Computed values

* Ti3Nb3Al2C4 in P3m1: MACE-MPA-0 (machine-learned potential) bulk modulus B0 191 GPa
* Co₂PdNi in R3̄m: EAM (force field) bulk modulus B0 164 GPa
* TaP (tantalum phosphide) in I4₁md: r2SCAN+D3(BJ) bulk modulus B0 222 GPa; vs observed: bulk modulus = 225 GPa (synchrotron XRD in a diamond anvil cell)
* ordered CdS₀.₂Se₀.₈ in R3m: SevenNet-l3i5 (machine-learned potential) bulk modulus B0 46 GPa
* Mg₄Zn₃O₇ in C2/m: DFT (PBE) bulk modulus B0 156 GPa
* TiTaVMoSi₈ in Pmm2: PET-MAD-S 1.6 (machine-learned potential) bulk modulus B0 151 GPa
* GaAl2As3 in Immm: SevenNet-l3i5 (machine-learned potential) bulk modulus B0 77 GPa
* InGa2P2As in Imm2: PET-MAD-S 1.6 (machine-learned potential) bulk modulus B0 69 GPa
* ordered InP₀.₅As₀.₅ in I4̄2d: DFT (PBE) bulk modulus B0 54 GPa
* NiCr₂Te₄ in C2/m: MACE-MPA-0 (machine-learned potential) bulk modulus B0 60 GPa
* InAl3AsPSb2 in Pmm2: DFT (PBE) bulk modulus B0 56 GPa
* SnBiSbTe₄ in R3m: DFT-LDA bulk modulus B0 42 GPa